Computed values

Experimentally, Mg4Nb2O9 (P-3c1) has a formation enthalpy of -4424 kJ/mol, or -3.057 eV/atom (powder, DSC heat of reaction of MgO with Nb2O5). Calculations on corundum-type Mg₄Nb₂O₉ with r2SCAN+rVV10 yield an enthalpy of formation of -3.05 eV per atom.

Calculations on La₃BiO (Pm-3m, #221) with r2SCAN+rVV10 yield an enthalpy of formation of -1.71 eV per atom.

Calculations on CsMg₆Ti₁₁Cd₃ZnB₃₀ (Cm, #8) with DFT-r2SCAN yield an enthalpy of formation of -0.71 eV per atom.

With DFT-r2SCAN, we obtain for Cd3SnSF6 (R3m) an enthalpy of formation of -2.10 eV per atom.

Calculations on La₂CoSi (P6₃/mmc, #194) with DFT-r2SCAN yield an enthalpy of formation of -0.43 eV per atom.

With DFT-r2SCAN, we obtain for In₇GaGe₇O₂₄(CO₄) (P1, #1) an enthalpy of formation of -1.76 eV per atom.

With DFT-r2SCAN, we obtain for IrGa2Al (P63/mmc) an enthalpy of formation of -0.42 eV per atom.

Calculations on BaO3 (P-421m) with r2SCAN+rVV10 yield an enthalpy of formation of -1.53 eV per atom.

With DFT-r2SCAN, we obtain for Au₄Ti₁₁N₈ (R-3m, #166) an enthalpy of formation of -1.49 eV per atom.

With DFT-r2SCAN, we obtain for Ta₁₆Ni₄₇ (I4/mmm, #139) (treated as non-magnetic) an enthalpy of formation of -0.32 eV per atom.

Experimentally, Na2SiO3 (Cmc21) has a formation enthalpy of -1554.9 kJ/mol (298 K). Calculations on Na₂SiO₃ (Cc, #9) with DFT-r2SCAN yield an enthalpy of formation of -2.50 eV per atom.

Calculations on HfGeO₄ (I4₁/amd, #141) with DFT-r2SCAN yield an enthalpy of formation of -2.81 eV per atom.

With DFT-r2SCAN, we obtain for TiReSi₄ (P4/mmm, #123) an enthalpy of formation of -0.38 eV per atom.

Calculations on Ba₁₂Sr₄Ca₇Mo₈O₄₅(BO₃) (Cm, #8) with DFT-HSE06 yield an enthalpy of formation of -2.68 eV per atom.

With DFT-r2SCAN, we obtain for HfTa2Co2CuInSnGe (P3m1) an enthalpy of formation of -0.26 eV per atom.

With DFT-r2SCAN, we obtain for Ca₃Ho₃MnBi₂ (P-62m, #189) an enthalpy of formation of -0.54 eV per atom.

With DFT-r2SCAN, we obtain for Nb₂Ge (P-62m, #189) an enthalpy of formation of -0.40 eV per atom.

In the lab, PtGa (P213) shows a formation enthalpy of -0.594 eV per atom (give or take 0.024, by direct synthesis calorimetry). Calculations on PtGa (P2₁3, #198) with DFT-PBEsol yield an enthalpy of formation of -0.66 eV per atom.

With r2SCAN+U, we obtain for CuFeMo₂O₈ (C2/c, #15) an enthalpy of formation of -1.68 eV per atom.

Calculations on Ag₂Co₂O₇ (Fd-3m, #227) with DFT-r2SCAN yield an enthalpy of formation of -0.57 eV per atom.

With DFT-HSE06, we obtain for NaSnOF₃ (Pnma, #62) an enthalpy of formation of -2.44 eV per atom.

With r2SCAN+U, we obtain for Ca3FeScSi3O12 (Ia-3) an enthalpy of formation of -3.26 eV per atom.

Calculations on SbSiTe3 (R-3) with r2SCAN+D4 yield an enthalpy of formation of -0.14 eV per atom.

Calculations on AgCr2F7 (C2/c) with DFT-r2SCAN yield an enthalpy of formation of -2.72 eV per atom.

Calculations on Ca₂NiSi₃ (P6/mmm, #191) with DFT-r2SCAN yield an enthalpy of formation of -0.61 eV per atom.

With r2SCAN+rVV10, we obtain for Na₂Ba₄C₁₂H₇ (P-3m1, #164) an enthalpy of formation of -0.31 eV per atom.

Calculations on BaSn₂TeSe₂ (P-3m1, #164) with r2SCAN+rVV10 yield an enthalpy of formation of -0.99 eV per atom.

With DFT-r2SCAN, we obtain for Ba₃Bi₂MgO₉ (P6₃/mmc, #194) an enthalpy of formation of -2.15 eV per atom.

Calculations on Ba₂CaCrO₆ (Fm-3m, #225) with r2SCAN+U yield an enthalpy of formation of -2.63 eV per atom.

With DFT-r2SCAN, we obtain for PrIrH₆ (R-3m, #166) an enthalpy of formation of -0.56 eV per atom.

Measurements on PbO2 (P42/mnm) find a formation enthalpy of -65 kcal/mol (291 K). With DFT-r2SCAN, we obtain for PbO2 (P-1) an enthalpy of formation of -0.88 eV per atom.

Calculations on ordered GeSe₀.₅S₁.₅ (P2/c, #13) with r2SCAN+rVV10 yield an enthalpy of formation of -0.34 eV per atom.